First-principles data

Q: What does HSEsol give for Rb2SrGeI6 (P4/mmm, #123) (pressurized to 1.5 GPa)?
A: The calculated band gap is 1.72 eV.

Q: What does rVV10 give for MoAsF (R3m, #160) (+2.25% [1-100] uniaxial strain, lateral dimensions fixed)?
A: The calculated smallest direct gap is 1.254 eV.

Task: estimate the CHGNet 0.3.0 (machine-learned potential) result for rock-salt CsCl (uniaxially strained by +0.5% along [111]).
Answer: volume 45.2 Å³ per atom
In the lab, unstrained CsCl (Fm-3m) shows a volume of 43.24 Å³/atom (diffraction).

Q: What does rev-vdW-DF2 give for HgS (Cmcm)?
A: The formation energy is 0.01 eV per atom.
When HgS (cinnabar, P3121) is measured, the formation enthalpy is -13.9 kcal/mol (red form).

Q: What does SevenNet-l3i5+D3(BJ) (machine-learned potential) give for a nanosheet of BiSbI6 (strained -0.8% along both in-plane axes) (remark: without LO-TO splitting)?
A: The highest zone-center phonon frequency is 146 cm⁻¹.

Task: estimate the DFT-PBE result for In2O3 (C2/m, #12).
Answer: density 6.693 g/cm³, mean distance to the nearest neighbour 2.111 Å, lattice constant a 12.32 Å, lattice constant b 3.364 Å, lattice constant c 6.923 Å and β of the conventional cell 106.2 °
Experiment gives In2O3 (phase not stated) a density of 7.179 g/cm³ (cubic).

Q: What does DFT-PBE give for a nanosheet of IrRuCl6 (uniaxially strained by -1% along a shortest lattice vector)?
A: The density of states within about 0.2 eV of the Fermi level is 0.895 states/eV per atom, the spin polarisation near the Fermi level is -95.97 %, the largest spin moment on one atom is 0.696 μB, the energy relative to the unstrained cell is 0.358 meV/atom and the uniaxial stress, positive in tension is -0.264 N/m.

Q: What does DFT-PBE give for InAl2P2As (P3m1, #156) ([1-100]–[11-20] shear strain: +2.25%)?
A: The mean distance to the nearest neighbour is 2.446 Å, the shortest distance from In to its first shell of neighbours is 2.572 Å and the longest distance from In to its first shell of neighbours is 2.579 Å.

Task: estimate the DFT-PBE result for ordered Ga0.75Al0.25P0.5As0.5 (Cm, #8) (uniaxially strained by +1.5% along [001]).
Answer: energy relative to the unstrained cell 1.785 meV/atom and uniaxial stress, positive in tension 1.718 GPa

Task: estimate the DFT-PBEsol result for AlBN2 (Pmc21) (+2% uniaxial strain along [100]).
Answer: static dielectric constant 11.4

Task: estimate the DFT-PBEsol result for GeBi2S2Te2 (I-4m2, #119) (pressurized to 6 GPa).
Answer: volume 26.3 Å³ per atom

Task: estimate the PBE+D3(BJ) result for MoVS2Se2 (P3m1, #156) (under biaxial strain of -2.4% in the (0001) plane).
Answer: largest spin moment on one atom 0.670 μB, energy relative to the unstrained cell 15.58 meV/atom and mean in-plane stress, positive in tension -5.825 GPa

Q: What does DFT-r2SCAN give for Mg3Si2GeSb6 (P31m, #157)?
A: The calculated band gap is 0.00 eV.

Q: What does DFT-PBE give for Tm2MnC4 (Ibam, #72)?
A: The volume is 12.6 Å³ per atom.

Q: What does GFN1-xTB (tight binding) give for TiO2 (P3221, #154) (under biaxial strain of +1.6% in the (0001) plane)?
A: The calculated smallest direct gap is 3.181 eV.
In experiments on unstrained TiO2 (anatase, I41/amd), the smallest direct gap is 3.5 eV.

Q: What does DFT-r2SCAN give for AsTaO4 (Pnna, #52)?
A: The volume is 13.3 Å³ per atom.

Q: What does DFT (LDA) give for ZnSiN2 (P-6m2, #187) (in the unit cell of ZnGeN2)?
A: The density of states within about 0.2 eV of the Fermi level is 0.424 states/eV per atom.

Task: estimate the r²SCAN+SOC result for GeHgSTe (P4/mmm).
Answer: formation energy 0.01 eV per atom

Q: What does DFT-PBE give for Cd2SnGeO6 (R3) (+0.8% biaxial strain in the (0001) plane)?
A: The strain normal to the (0001) plane is -0.710 %.

Task: estimate the PET-OMat-S (machine-learned potential) result for Rb4Au6S5 (P31m, #157).
Answer: bulk modulus 10 GPa

Task: estimate the HSE06@PBE result for YAl7N8 (P4/mmm, #123) (pressurized to 4.5 GPa) (remark: doubtful: the step to a band edge, which was taken from another method's bands, may not hold here).
Answer: calculated band gap 1.54 eV

Task: estimate the DFT-PBE result for Mg2Zn4SSe5 (P3m1, #156) (under biaxial strain of -0.8% in the (0001) plane).
Answer: energy relative to the unstrained cell 1.016 meV/atom and mean in-plane stress, positive in tension -0.853 GPa

Q: What does DFT-r2SCAN give for ReO3-type WO3 (+2.4% biaxial (001) strain at constant perpendicular cell length)?
A: The mean distance to the nearest neighbour is 1.927 Å, the shortest distance from W to its first shell of neighbours is 1.904 Å and the longest distance from W to its first shell of neighbours is 1.950 Å.

Q: What does optB88-vdW give for a sheet of VReS4 (+4.5% uniaxial strain along a shortest lattice vector)?
A: The ionization potential is 5.60 eV.